TlAsS2 (P21/c) | MS2 | formation energy: -0.3 eV/atom
skutterudite RhSb₃ | DFT (PBE) | lattice parameter a: 9.376 Å [measured: a = 9.232 Å (skutterudite, 298 K)]
L12 YPt₃ (Pm3̄m, #221) | DFT-LDA | formation energy: -1.0 eV/atom [measured: formation enthalpy -347.6 kJ/mol, or -0.9007 eV/atom (direct synthesis calorimetry)]
hauerite (MnS2) (Pa-3) | LAK | lattice parameter a: 6.164 Å [measured: a = 6.108 Å (C2 (pyrite type), diffraction)]
MgNi₃C (Pm3̄m, #221) | r2SCAN+rVV10 | magnetic moment per atom: 0.1 μ_B/atom
MgIn₂S₄ (Imma, #74) | r2SCAN+D4 | formation energy: -1.1 eV/atom
SrMg3SiN4 (I41/a) | SCAN | formation energy: -1.2 eV/atom
BaCuSeF (P4/nmm, #129), structure relaxed at the r²SCAN level | TASK | theoretical electronic band gap: 2.3 eV [measured: band gap 3.0 eV (298 K, bulk sample, undoped)]
α-ThSi2-type LaSi₂ (I4₁/amd, #141) | MS2 | formation energy: -0.6 eV/atom [measured: formation enthalpy -44.4 kcal/mol (298 K)]
hcp Tb (P63/mmc) | rVV10 | V/N: 32 Å³ per atom [measured: volume 31.97 Å³/atom (diffraction)]
rock-salt TiC (Fm3̄m, #225) | r2SCAN0 | elastic stiffness coefficient c33: 565 GPa | elastic stiffness coefficient c44: 221 GPa | elastic stiffness coefficient c66: 221 GPa [measured: C44 178 GPa (single crystal, 298 K)]
Ba2GdInTe5 (Cmc21) | vdW-DF-cx | theoretical direct gap E_g^dir: 0.59 eV
zinc-blende ZnSe | HSE06 hybrid DFT | V/N: 23 Å³ per atom [measured: volume 22.76 Å³/atom (diffraction)]
V₂CAs MAX phase | r2SCAN+rVV10 | magnetic moment per atom: 0.0 μ_B/atom
fangite (Tl₃AsS₄) | BLYP (remark: it relaxed far from the starting structure) | V/N: 36 Å³ per atom [measured: volume 27.39 Å³/atom (diffraction)]
diopside (CaMgSi2O6) (C2/c) | r2SCAN0 | elastic stiffness coefficient c33: 295 GPa | elastic stiffness coefficient c44: 86.7 GPa | elastic stiffness coefficient c66: 80.0 GPa
columbite CoNb₂O₆, r2SCAN-D4 optimized structure | HSE06 hybrid DFT (remark: on the structure from r²SCAN+D4) | electronic dielectric constant: 5.04
L21 Co₂FeSi | HSEsol | formation energy: -0.5 eV/atom [measured: formation enthalpy -154 kJ/mol (powder, 298 K, high-temperature direct synthesis calorimetry)]
Y3Ga5O12 (Ia-3d) | r2SCAN+D4 | static dielectric constant ε_0: 12 [measured: static permittivity 11.56 (ceramic, sintered at 1500 C)]
Li₂In₂SiSe₆ (Cc, #9) | optB88-vdW | V/N: 26 Å³ per atom [measured: volume 25.07 Å³/atom (296 K, diffraction)]
LaIn₃ (Pm3̄m, #221) | PBE+D3 | formation energy: -0.5 eV/atom [measured: formation enthalpy -49.94 kcal/mol (AuCu3 type, 298 K, DTA)]
rutile TiO₂ (P4₂/mnm, #136) | PBE+D3 | lattice parameter a: 4.608 Å | c-axis length: 2.954 Å [measured: a = 4.594, c = 2.959 Å (rutile)]
B20 MnSi (P2₁3, #198) | HSE06 hybrid DFT | lattice parameter a: 4.743 Å [measured: a = 4.548 Å (B20 (FeSi type))]
fluorite TbO₂, valence configuration includes 4f | DFT (PBEsol) | V/N: 12 Å³ per atom [measured: volume 11.85 Å³/atom (diffraction)]
bismuthinite (Bi2S3) (Pnma) | DFT (PBEsol) | shear modulus of a randomly oriented polycrystal: 20.9 GPa | aggregate Young's modulus: 52.9 GPa | effective isotropic Poisson ratio: 0.268 | elastic stiffness coefficient c11: 46.7 GPa | elastic stiffness coefficient c12: 24.7 GPa | elastic stiffness coefficient c13: 20.4 GPa [measured: Young's modulus 41.5 GPa]
hcp Mg (P63/mmc) | optB88-vdW | V/N: 23 Å³ per atom [measured: volume 23.24 Å³/atom (diffraction)]
scheelite-type PbWO₄ (I4₁/a, #88) | vdW-DF2 | lattice parameter a: 5.617 Å | c-axis length: 12.488 Å [measured: a = 5.465, c = 12.048 Å (290 K, diffraction)]
Ca₃Al₂Si₃O₁₂ garnet | DFT (PBEsol) (remark: of the electrons alone, at long wavelengths) | real part of the refractive index: 1.81 | optical birefringence: 0.000 [measured: refractive index 1.735 (grossular, at 589 nm)]
Ba₉SrTi₁₀O₃₀ (P4, #75) | HSE06 hybrid DFT | electronic dielectric constant: 4.92
Sr(NO₃)₂ (Pa3̄, #205) | LAK | elastic stiffness coefficient c33: 48.9 GPa | elastic stiffness coefficient c44: 21.6 GPa | elastic stiffness coefficient c66: 21.6 GPa [measured: C44 14.6 GPa (single crystal, 293 K, ultrasonic)]
NaYbP₂S₆ (P1̄, #2) | r2SCANh | magnetic moment per atom: 0.1 μ_B/atom
MgBr2 (P-3m1) | RPBE | V/N: 35 Å³ per atom